Task: estimate the r2SCAN+rVV10 result for a Pd dopant on a Pt site in MgTiIrPt (I-4m2) (sublattice concentration 1/8) (remark: doubtful: the average over energy may be far from the value at the Fermi level itself, and can even change the other way).
Answer: density of states within about 0.4 eV of the Fermi level 0.330 states/eV per atom

Task: estimate the r2SCAN meta-GGA result for the (0 1 0) surface plane of InAlPAs (Cm) (film thickness 8.2 Å).
Answer: electron affinity 3.95 eV

Task: estimate the HSE06 hybrid DFT result for the (11-20) surface plane of SrAuAg2 (R3m) (film thickness 7.0 Å) (remark: doubtful: it includes the strain energy of another functional's geometry).
Answer: surface energy 0.67 J/m2

Task: estimate the GGA-PBEsol result for the (0 0 1) surface plane of thulium manganite (TmMnO3) (Pnma) (film thickness 5.2 Å).
Answer: magnetic moment 1.09 μB/atom

Task: estimate the GGA-PBEsol result for the (0 1 0) surface plane of KTl2Br3 (Immm) (film thickness 13.1 Å).
Answer: surface energy 0.10 J/m2

Q: What does HSE06 hybrid DFT give for RbLiRuF6 (P312)?
A: The calculated band gap is 2.48 eV.

Task: estimate the HSE06 hybrid DFT result for a Hf dopant on a Ta site in TaW7 (Pm-3) (sublattice concentration 1/8) (remark: doubtful).
Answer: density of states within about 0.4 eV of the Fermi level 0.420 states/eV per atom

Task: estimate the DFT-LDA result for Y3PSb2 (Fmmm).
Answer: density of states within about 0.4 eV of the Fermi level 0.140 states/eV per atom

Task: estimate the GGA-PBEsol result for Y2Ge3N4O3 (P-42_1m).
Answer: elastic Debye temperature 513.0 K

Task: estimate the GGA-PBEsol result for MgZn4Se5 (I-4).
Answer: formation energy -0.77 eV/atom

Task: estimate the GGA-PBEsol result for the (1 0 1) surface plane of Mg2Y3Sc (P4/mmm) (film thickness 10.4 Å).
Answer: density of states within about 0.2 eV of the Fermi level 1.527 states/eV per atom

Task: estimate the DFT-LDA result for Y2Ir5P2 (P4/mmm).
Answer: density of states within about 0.4 eV of the Fermi level 0.372 states/eV per atom

Q: What does PBEsol+SOC give for Fe2Pt2PdNi2 (C2/m)?
A: The density of states within about 0.2 eV of the Fermi level is 0.930 states/eV per atom, the largest spin moment on one atom is 2.889 μB and the largest orbital moment on one atom, in size is 0.078 μB.

In experiments on bulk Pb0.8Sn0.2S (alloy, Pnma), the band gap is 1.22 eV (295 K, diffuse reflectance).
Q: What does WC give for the (1 1 0) surface plane of Pb4SnS5 (I4/m) (film thickness 13.1 Å)?
A: The calculated band gap is 1.09 eV.

Q: What does PET-OMat-S (machine-learned potential) give for Y5Cu4Al (P4/mmm)?
A: The shear modulus (Hill average) is 32.04 GPa, the Young's modulus (Hill average) is 82.93 GPa, the elastic constant C11 is 101.4 GPa, the elastic constant C12 is 48.38 GPa, the elastic constant C13 is 53.01 GPa and the elastic constant C33 is 93.12 GPa.

Task: estimate the TASK result for Sb6SeTe8 (C2/m).
Answer: calculated smallest direct gap 0.520 eV

Q: What does HISS give for a neutral Ir-on-W antisite (site 2 of 2) in WIrRh2 (Amm2) (32-atom cell)?
A: The density of states within about 0.4 eV of the Fermi level is 0.563 states/eV per atom.

Task: estimate the PET-OMat-S (machine-learned potential) result for Ta4NbC4 (I4/m).
Answer: formation energy -0.67 eV/atom

Task: estimate the r2SCAN meta-GGA result for the (11-20) surface plane of GaB2P2Sb (P3m1) (film thickness 7.2 Å).
Answer: mean distance to the nearest neighbour 2.045 Å, distance between the film's outermost nuclei 6.271 Å and shortest distance between two atoms 1.897 Å

Task: estimate the HSE06 hybrid DFT result for Y9Sn3PTe5 (C2) (well-separated dopants) (remark: doubtful: it includes the strain energy of another functional's geometry).
Answer: interaction energy of the pair (negative for attraction) 0.045 eV

Task: estimate the HSE06 hybrid DFT result for TiPd2Au4 (C2/m).
Answer: density of states within about 0.2 eV of the Fermi level 0.384 states/eV per atom

Q: What does PET-MAD-S 1.6 (machine-learned potential) give for InAl3N2P2 (P3m1)?
A: The bulk modulus is 105 GPa.

Q: What does SevenNet-0 (machine-learned potential) give for In substituting for Ir in Cr3Ir (Pm-3n) (1 in 8)?
A: The substitution energy is 1.72 eV.

Q: What does r2SCAN+D3(BJ) give for a Zr dopant on a Bi site (3-fold site) in Bi2TeO5 (Aem2) (sublattice concentration 1/8)?
A: The lattice constant a is 11.16 Å, the lattice constant b is 16.25 Å, the lattice constant c is 5.484 Å, the mean distance from the doped site to its 3 nearest neighbours is 2.078 Å and the change in volume per atom is -5.133 %.